Computed values

According to RPBE, calcium aluminum titanium oxide (CaAl₂TiO₆) in I4̄2m (on the lattice of SrAl2TiO6) has a computed Eg^dir of 1.516 eV.
At the DFT-LDA level, Mg₂CdGeO₄ in P4mm (on the lattice of Mg2CdSnO4) (remark: doubtful: the gap is so narrow that the bands may be crossed or inverted) shows a computed Eg^dir of 0.902 eV.
At the GGA-PBE level, ordered Si₀.₁₂₅Ge₀.₈₇₅ in P4̄3m (-1% biaxial strain in the (110) plane) (remark: doubtful: the gap is so narrow that the bands may be crossed or inverted) shows a computed Eg^dir of 0.383 eV.
According to PBE0@PBE, a nanosheet of BiSbSeTe₂ (-3% biaxial strain in its plane) has a computed Eg^dir of 2.099 eV.
According to HSE06 hybrid DFT, BaTiO3 in Amm2 (+1% biaxial strain in the (001) plane) has a computed Eg^dir of 4.414 eV. As measured, unstrained BaTiO3 (tetragonal, P4mm) has a smallest direct gap of 3.13 eV (single crystal, 298 K, from k^2 extrapolation, optical absorption edge).
At the GW (G0W0@PBEsol) level, ordered AlTe₀.₅Se₀.₂₅S₀.₂₅ in P3m1 (+0.8% biaxial strain in the (0001) plane) shows a computed Eg^dir of 1.835 eV.
At the r2SCAN meta-GGA level, magnesium zinc oxide (Mg₂ZnO₃) in I4/mmm shows a computed Eg^dir of 4.151 eV.
According to r2SCAN meta-GGA, willemite-II trisilicon tetranitride in I4̄3d (-1.5% biaxial strain in the (001) plane, other dimensions held) has a computed Eg^dir of 4.973 eV. Measurements on unstrained Si3N4 (Fd-3m) find a band gap of 4.85 eV (powder, soft X-ray emission and absorption).
According to PBE0@PBE, ordered WSe₁.₅Te₀.₅ in P3m1 (+1% biaxial strain in the (0001) plane, other dimensions held) has a computed Eg^dir of 2.251 eV.
At the HSE06@PBE level, ordered Ca₀.₅Sr₀.₅ZrO₃ in Amm2 shows a computed Eg^dir of 5.855 eV.
According to LAK, LuScIn2N4 in Cm has a computed Eg^dir of 1.906 eV.
According to GGA-PBE, ordered Ge₀.₅Si₂.₅N₄ in I4̄ (+3% biaxial strain in the (001) plane) has a computed Eg^dir of 3.407 eV.
According to vdW-DF2, monoclinic GaAlO₃ in C2/m (-3% biaxial strain in the (001) plane, other dimensions held) has a computed Eg^dir of 4.370 eV. In the lab, GaAlO3 (alloy, R-3c) shows a band gap of 6.45 eV (film, XPS energy-loss onset).
At the GGA-PBE level, ordered InGa₀.₅Al₀.₅O₃ in P6̄m2 shows a computed Eg^dir of 1.995 eV.
According to GGA-PBEsol, BaCaZr2O6 in P4/mmm has a computed Eg^dir of 3.482 eV.
At the PW91 level, a sheet of W2S3Se (+1.5% uniaxial strain along a shortest lattice vector, other dimensions held) shows a computed Eg^dir of 1.812 eV.